When GeSbSe (Pnna) (+1.5% biaxial strain in the (001) plane, other dimensions held) is calculated with PBE+D3(BJ), the average nearest-neighbor distance ⟨d_NN⟩ is 2.502 angstrom, the minimum first-shell distance around Se is 2.406 angstrom and the largest Se–ligand distance in the first coordination shell is 2.415 angstrom.
We ran rVV10 on NiCu2Al6 (P-3m1) and found that its average DOS within approximately ±0.2 eV of the Fermi level is 0.327 states/eV per atom.
We ran DFT (PBE) on ZrCo3B2 (zirconium cobalt boride) (P6/mmm) (+2% uniaxial strain along [11-20]) and found that its volume is 10.4 Å3/atom. Experiment gives unstrained ZrCo3B2 (P6/mmm) a volume of 10.39 Å³/atom (diffraction).
When Au4In7Bi (Amm2) is calculated with RPBE, the average DOS within approximately ±0.4 eV of the Fermi level is 0.363 states/eV per atom.
We ran GW (G0W0@PBE) on Sc2GaN3 (scandium gallium nitride) (I4/mmm) and found that its calculated band gap is 1.49 eV.
We ran DFT-LDA on rock-salt AgF (Fm-3m) (-2.4% uniaxial strain along [001]) and found that its lowest zone-center optical phonon frequency (negative if imaginary) is 197.2 cm-1.
We ran DFT-LDA on Ir2Si (iridium silicide) (P63/mmc) (at 10 GPa) (remark: without LO-TO splitting) and found that its highest Γ-point phonon frequency is 392 cm-1.
We ran PBE+U on ordered Sr0.5Ca0.5CrF5 (I4/mmm) and found that its volume is 12.2 Å3/atom.
We ran DFT (PBEsol) on Sn4ZnSe5 (tin zinc selenide) (I4/mmm) (at 1 GPa) and found that its calculated band gap is 0.00 eV.
We ran DFT (PBEsol) on 3C-aluminum nitride (+2% biaxial strain in the (111) plane) (remark: without LO-TO splitting) and found that its highest Γ-point phonon frequency is 636 cm-1. In experiments on AlN (F-43m), the highest zone-centre phonon is 646 cm⁻¹ (film, infrared spectroscopic ellipsometry).
We ran rSCAN on cubic perovskite strontium hafnate (at 9 GPa) (remark: doubtful) and found that its reciprocal of the direction-averaged inverse hole effective mass is 1.211 m₀.
When FeCoB (Cm) (-0.8% uniaxial strain along [010]) is calculated with DFT (PBEsol), the calculated band gap is 0.00 eV.
We ran DFT (PBEsol) on WVSe4 (P21/c) (spins alternating (001) planes) and found that its net spin moment is 0.00 μ_B/atom.
When ordered GeS0.25Se0.75 (Pm) is calculated with HSE06@PBE, the calculated min. direct gap is 1.657 eV.
When CdZnS2 (Ima2) is calculated with Stillinger-Weber (force field), the volume is 22.2 Å3/atom.
We ran SevenNet-0 (machine-learned potential) on Pb3Zr2O7 (lead zirconium oxide) (I4/mmm) and found that its lowest zone-center optical phonon frequency (negative if imaginary) is -114.9 cm-1.
We ran PET-OMAD-S (machine-learned potential) on HgZnPI (Pmm2) and found that its volume is 28.0 Å3/atom.
When PbZnTe2 (lead zinc telluride) (P3m1) is calculated with rev-vdW-DF2, the reciprocal of the direction-averaged inverse hole effective mass is 0.381 m₀.
We ran PET-OMat-S (machine-learned potential) on MgZn2O3 (magnesium zinc oxide) (P63mc) (at 12 GPa) and found that its volume is 11.4 Å3/atom.
We ran PBE+D3(BJ) on TiBr4 (titanium tetrabromide) (C2/c) (-2.4% biaxial strain in the (001) plane) and found that its reciprocal of the direction-averaged inverse hole effective mass is 0.844 m₀, its elastic strain energy is 3.241 meV per atom and its average in-plane normal stress (+ tensile, − compressive) is -0.689 GPa.
We ran DFT-LDA on YScAlN3 (yttrium scandium aluminum nitride) (Imm2) (remark: doubtful: it includes the strain energy of another functional's geometry) and found that its E_form is -1.79 eV/atom.
When a 2D sheet of ScSbSeTe2 is calculated with DFT (PBEsol) (remark: doubtful), the ionization potential is 5.70 eV.
When Y3CoO6 (yttrium cobalt oxide) (Cmc21) is calculated with r2SCAN meta-GGA, the net spin moment is 0.40 μ_B/atom.
We ran DFT (PBE) on Zn2HfSnO6 (zinc hafnium tin oxide) (R3) (-1.5% uniaxial strain along [0001], other dimensions held) and found that its calculated min. direct gap is 2.591 eV.